- ordered Ge1.25Si0.75C (space group Pm, monoclinic): PET-OMat-S (machine-learned potential) formation energy 0.43 eV per atom
- Sc3Y2N5 (space group C2/m, monoclinic), +1% biaxial strain in the (100) plane: PET-MAD-S 1.6+D3(BJ) (machine-learned potential) E(ε) − E(0) 3.077 meV per atom, average in-plane stress (tensile positive) 3.868 GPa
- ordered Ta0.75Nb0.25Ir (space group I4/mmm, tetragonal): DFT (PBEsol) formation energy -0.57 eV per atom
- B2NP (space group P3m1, trigonal), +3% uniaxial strain along [0001], other dimensions held: GFN1-xTB (tight binding) lowest Γ-point phonon frequency excluding acoustic modes (imaginary reported as negative) 274.7 cm-1
- CsPbBr3 (cesium lead bromide) (space group I4/mcm, tetragonal): DFT (PBEsol) E − E(Pm-3m) -13.16 meV per atom
- LiFeO2 (lithium iron(III) oxide) (space group C2/m, monoclinic): DFT (PBEsol) formation energy -1.60 eV per atom [observed: LiFeO2 (alloy, Fm-3m): formation enthalpy = -750.7 kJ/mol (solution calorimetry)]
- TiSi2O6 (space group C222, orthorhombic), C222 order with 67% unlike pairs: PBE+U volume 16.2 A^3/atom
- ordered AlP0.25As0.75 (space group Amm2, orthorhombic), +5.4% shear strain between [001] and [010]: HSE06@PBE calculated band gap 1.65 eV
- Si3Ge2Sn (space group P3m1), -0.5% biaxial strain in the (0001) plane: PET-MAD-S 1.6 (machine-learned potential) volume 23.1 A^3/atom
- ReBaO3 (space group P6_3mc, hexagonal), -1% biaxial strain in the (0001) plane: DFT (PBEsol) relative change in the (0001) interplanar spacing 0.073 %
- Al4CuRh (space group I422, tetragonal), +1.2% uniaxial strain along [001]: DFT (PBEsol) ⟨ε_⊥⟩ -0.335 %
- SnHgS3 (space group R-3, rhombohedral): PBE+D3(BJ) formation energy -0.42 eV per atom
- WSnO5 (space group Pm, monoclinic), +4.5% shear strain between [001] and [010]: RPBE (remark: doubtful: the cells may differ in a second way, such as a distortion that only some of them made, so their differences needn't come from the stated change) calculated min. direct gap 1.230 eV
- Sn2PbBaO6 (space group P4/mmm, tetragonal): DFT (PBEsol) formation energy -1.86 eV per atom
- InYAs2N4 (space group P-4m2): DFT (PBE) volume 13.4 A^3/atom
- rock-salt aluminum nitride, -3% biaxial strain in the (001) plane: GW (G0W0 from LDA) calculated min. direct gap 7.247 eV [observed: AlN (F-43m): smallest direct gap = 5.93 eV (film, spectroscopic ellipsometry)]
- Cu2AuCl3 (space group Cmc2_1, orthorhombic): PBEsol+U calculated band gap 0.72 eV
- omeiite (OsAs2) (space group Pnnm): DFT (PBEsol) a-axis length 5.428 Å, cell parameter along the b axis 6.194 Å, lattice parameter c 3.010 Å, theoretical density 11.16 g cm⁻³, average nearest-neighbor distance 2.442 Å, minimum first-shell distance around Os 2.442 Å [observed: a = 5.412, b = 6.19, c = 3.013 Å (on the paper's own axes), density = 11.19 g/cm³ (marcasite, from X-ray cell)]
- w-boron nitride, +3% uniaxial strain along [11-20]: DFT (PBEsol) a-axis length 2.554 Å, lattice parameter c 4.199 Å, theoretical density 3.419 g cm⁻³, average nearest-neighbor distance 1.559 Å, minimum first-shell distance around B 1.559 Å, longest B bond length in the first coordination shell 1.586 Å [observed: unstrained BN (wurtzite (B4), P63mc): a = 2.55, c = 4.215 Å (X-ray powder diffraction); unstrained BN (wurtzite, P63mc): density = 3.48 g/cm³ (300 K)]
- BeCdSSe (space group R3m, rhombohedral): DFT (PBEsol) orientationally averaged effective hole mass (harmonic average) 0.330 m0
- Al2YLaO6 (space group R32, rhombohedral), -2.4% biaxial strain in the (0001) plane: r2SCAN meta-GGA (remark: doubtful) orientationally averaged effective hole mass (harmonic average) 1.652 m0
- SnPtMgLi (space group F-43m, cubic): DFT-LDA formation energy -0.72 eV per atom
- RbTl5Cl5Br (space group Pmmm, orthorhombic), -0.8% biaxial strain in the (001) plane: DFT (PBE) E(ε) − E(0) 0.379 meV per atom, average in-plane stress (tensile positive) -0.213 GPa
- BiS2 (space group C2/m): PBEsol+D3 calculated min. direct gap 1.205 eV